Computed values

AlAsO4 [P3121]; r²SCAN; atomic volume 14 Å³ per atom [experiment: volume 13.61 Å³/atom (173 K, diffraction)]
Ga3Nb2Zn3 [R-3m]; r²SCAN; atomic volume 15 Å³ per atom
Cl2Ge [Pnnm]; rev-vdW-DF2; atomic volume 26 Å³ per atom
BaThN2 [P63/mmc]; r2SCAN+rVV10; atomic volume 19 Å³ per atom